Simulation summary

optB86b-vdW predicts that a two-dimensional structure of In$_{5}$GaSe$_{6}$ (remark: doubtful: it includes the strain energy of another functional's geometry) has a formation energy of -0.42 eV per atom.
GGA-PBEsol gives PZT 50/50 (space group P4mm) a formation energy of -2.46 eV per atom.
DFT-LDA predicts that HfSSe (space group C2/m) (remark: doubtful: it includes the strain energy of another functional's geometry) has a formation energy of -1.58 eV per atom.
PET-MAD-S 1.6 (machine-learned potential) gives PtTe (space group R$\bar{3}$m) a formation energy of -0.39 eV per atom.
GGA-PBEsol gives Sc$_{5}$InN$_{6}$ (space group C2/m) a formation energy of -1.70 eV per atom.
BLYP predicts that TaNb2Si6 (space group C222) (remark: doubtful: it includes the strain energy of another functional's geometry) has a formation energy of -0.17 eV per atom.
GGA-PBEsol predicts that PtPdGeSi (space group P2$_{1}$/m) has a formation energy of -0.60 eV per atom.
PET-MAD-S 1.6 (machine-learned potential) gives Ti$_{3}$Sn (space group Cmcm) a formation energy of -0.33 eV per atom.
r²SCAN gives MgZn4S5 (space group Imm2) a formation energy of -1.12 eV per atom.
GGA-PBEsol predicts that monoclinic Al1 Ga2 In1 Sb4 (space group Pm) has a formation energy of -0.08 eV per atom.
GGA-PBE predicts that zinc orthostannate (space group Pbam) has a formation energy of -1.49 eV per atom.
PET-OMat-S (machine-learned potential) gives nickel(II) sulfide (space group Fm$\bar{3}$m) a formation energy of -0.20 eV per atom. As measured, NiS (α) has a formation enthalpy of -82 kJ/mol.
PET-MAD-S 1.6 (machine-learned potential) gives a sheet of Sn2Ge2S4TeSe3 a formation energy of -0.26 eV per atom.
revPBE+D3(BJ) predicts that Zn$_{4}$CdS$_{3}$Se$_{2}$ (space group Cm) (remark: doubtful: it includes the strain energy of another functional's geometry) has a formation energy of -0.76 eV per atom.
GGA-PBEsol predicts that ScInGa$_{2}$Al$_{4}$P$_{8}$ (space group Pm) has a formation energy of -0.50 eV per atom.
r²SCAN gives PtNi2CuAl6 (space group P3m1) a formation energy of -0.66 eV per atom.
r²SCAN gives GeSiN$_{2}$O (space group Cm) (remark: doubtful: it includes the strain energy of another functional's geometry) a formation energy of -1.25 eV per atom.
optB88-vdW predicts that B20 nickel monosilicide (space group P2$_{1}$3) (remark: doubtful: it includes the strain energy of another functional's geometry) has a formation energy of -0.27 eV per atom. Experiment gives NiSi (Pnma) a formation enthalpy of -86.3 kJ/mol.
MACE-MPA-0 (machine-learned potential) predicts that BaFe$_{2}$S$_{3}$ (space group Cmcm) has a formation energy of -0.98 eV per atom.
vdW-DF-cx gives ScInN2 (space group C2/m) (remark: doubtful: it includes the strain energy of another functional's geometry) a formation energy of -0.97 eV per atom.
PET-OMat-S+D3(BJ) (machine-learned potential) gives BiIn2SbTe6 (space group Cm) a formation energy of -0.21 eV per atom.
DFT-LDA gives HfZrSi2O8 (space group I-4m2) a formation energy of -3.53 eV per atom.
DFT-LDA predicts that a two-dimensional structure of PdPtCl$_{4}$ (remark: doubtful: it includes the strain energy of another functional's geometry) has a formation energy of -0.53 eV per atom.
MACE-MPA-0 (machine-learned potential) predicts that Ga$_{4}$TeS$_{3}$Se$_{2}$ (space group P1) has a formation energy of -0.56 eV per atom.
GGA-PBEsol gives L12 AgAu$_{3}$ a formation energy of -0.05 eV per atom.
revPBE predicts that WSiC$_{2}$ (space group P6$_{3}$mc) has a formation energy of 0.28 eV per atom.
DFT-LDA predicts that In$_{3}$GaSb$_{4}$ (space group P$\bar{4}$3m) has a formation energy of -0.10 eV per atom.
MACE-MPA-0 (machine-learned potential) gives Ta2VCN2 (space group Amm2) a formation energy of -0.70 eV per atom.
DFT-LDA predicts that B6P4SbAs (space group C222) (remark: doubtful: it includes the strain energy of another functional's geometry) has a formation energy of -0.17 eV per atom.
PET-MAD-S 1.6+D3(BJ) (machine-learned potential) predicts that InAl$_{4}$GaN$_{6}$ (space group P1) has a formation energy of -1.25 eV per atom.
DFT-LDA predicts that Te$_{4}$S$_{5}$ (space group P1) (remark: doubtful: it includes the strain energy of another functional's geometry) has a formation energy of -0.01 eV per atom.
DFT-LDA gives yttrium oxide (space group R$\bar{3}$c) (remark: doubtful: it includes the strain energy of another functional's geometry) a formation energy of -3.86 eV per atom. Experimentally, Y2O3 (C) has a formation enthalpy of -1905.3 kJ/mol (298 K).